First-principles data

1. Mg3ZnO4 (R-3m), (11-20) surface, 4.5 Å film: PBE ionization potential (IP) 4.32 eV
2. ScBiSb$_2$Te$_6$ (Pm, no. 6), two-dimensional (2D) nanosheet, 1L: LDA (remark: doubtful) ionization potential (IP) 5.52 eV
3. InGa$_2$Sb$_3$ (P3m1, no. 156), (11-20) face, t$_{film}$ = 4.4 Å: revPBE+D3 ionization potential (IP) 4.61 eV
4. chalcopyrite silver gallium sulfide, (110) face, t$_{film}$ = 6.1 Å: r2SCAN+D4 ionization potential (IP) 6.17 eV
5. CdZnS$_2$ (P3m1, no. 156), (11-20) face, t$_{film}$ = 7.9 Å: HSE06+D3(BJ) ionization potential (IP) 6.80 eV
6. GaAl$_4$P$_3$As$_2$ (Imm2, no. 44), (100) face, t$_{film}$ = 4.0 Å: PBE0@PBE ionization potential (IP) 6.61 eV
7. Janus SnSSe (P3m1, no. 156), two-dimensional (2D) nanosheet, N = 5 layers: HSEsol (remark: doubtful) ionization potential (IP) 5.88 eV
8. BeGeAs$_2$ (P3m1, no. 156), (11-20) face, t$_{film}$ = 9.5 Å: PBE ionization potential (IP) 5.09 eV
9. orthorhombic zinc silicon nitride, (100) face, t$_{film}$ = 13.2 Å: PBE ionization potential (IP) 5.51 eV
10. InGa$_2$Al$_2$P$_5$ (R3m, no. 160), (11-20) face, t$_{film}$ = 5.9 Å: PBEsol ionization potential (IP) 5.50 eV
11. indium arsenide, thin film exposing the (110) face, around 9 angstroms thick, outermost arsenic swapped out for antimony: HSE03 ionization potential (IP) 4.72 eV
12. wurtzite ZnO (P63mc), (10-10) surface, 5.6 Å film: PW91 ionization potential (IP) 5.98 eV [observed: ionisation energy = 7.82 eV ((10-10) face)]
13. GaAlNP (P3m1), (11-20) surface, 8.9 Å film: RPBE ionization potential (IP) 4.94 eV
14. cubic cadmium fluoride, (111) face, t$_{film}$ = 6.3 Å: HSE06@PBE ionization potential (IP) 9.96 eV [observed: CdF2 (Fm-3m): ionisation energy = 11.7 eV (photoemission threshold, Ar-sputtered and annealed surface, UPS)]
15. La$_2$OS$_2$ (Pnma, no. 62), (010) face, t$_{film}$ = 4.1 Å: PBE ionization potential (IP) 5.24 eV
16. GeBrI (P3m1, no. 156), two-dimensional (2D) nanosheet, N = 2 layers: LDA (remark: doubtful) ionization potential (IP) 5.65 eV
17. ZnWO4 (P2/c), (001) surface, 5.0 Å film: PBE ionization potential (IP) 7.83 eV
18. alpha-GeTe (R3m), (11-20) surface, 12.5 Å film: RPBE ionization potential (IP) 4.34 eV
19. CaGeN$_2$ (I-42d, no. 122), (110) face, t$_{film}$ = 5.7 Å: PBEsol+D3(BJ) ionization potential (IP) 4.40 eV
20. w-boron nitride (P6$_3$mc, no. 186), (11-20) face, t$_{film}$ = 11.5 Å: r2SCAN ionization potential (IP) 6.95 eV
21. MgZnO$_2$ (P3m1, no. 156), (11-20) face, t$_{film}$ = 8.2 Å: HSE06 ionization potential (IP) 6.89 eV
22. CuZn2As2O8 (P-1), (001) surface, 12.6 Å film: PBEsol ionization potential (IP) 7.16 eV
23. 2H-aluminum phosphide, (10-10) face, t$_{film}$ = 13.3 Å: PBE+D3 ionization potential (IP) 5.67 eV
24. GaAlN$_2$ (P4/mmm, no. 123), (110) face, t$_{film}$ = 10.3 Å: PBEsol ionization potential (IP) 4.39 eV
25. silver chloride, thin film exposing the (001) face, around 11 angstroms thick, outermost silver swapped out for potassium: r2SCAN+rVV10 ionization potential (IP) 3.14 eV
26. rock-salt lead sulfide, (001) face, t$_{film}$ = 14.8 Å: WC ionization potential (IP) 4.21 eV [observed: PbS (Fm-3m): ionisation energy = 5 eV (photoemission threshold)]
27. GaAlAs2 (Pmn21), (100) surface, 4.1 Å film: PBE ionization potential (IP) 5.62 eV
28. ZrSnSe$_4$, neutral Se-on-Sn antisite defect (Se$_{Sn}$) in a sheet, cell size N$_{atoms}$ = 36: r2SCAN ionization potential (IP) 6.18 eV
29. In$_2$Al$_2$S$_5$O (C2, no. 5), (100) face, t$_{film}$ = 18.1 Å: HSE06@PBE ionization potential (IP) 6.31 eV
30. cadmium bromide, two-dimensional (2D) nanosheet: PBEsol ionization potential (IP) 7.35 eV
31. cubic potassium hexabromoplatinate(IV) (Fm-3m, no. 225), (111) face, t$_{film}$ = 17.3 Å: HSE06@PBE ionization potential (IP) 7.03 eV
32. In$_2$PBr (Pmn2$_1$, no. 31), two-dimensional (2D) nanosheet, N = 2 layers: PBE+rVV10L (remark: doubtful: the k-points may have missed a band edge, or a crossing of bands) ionization potential (IP) 5.66 eV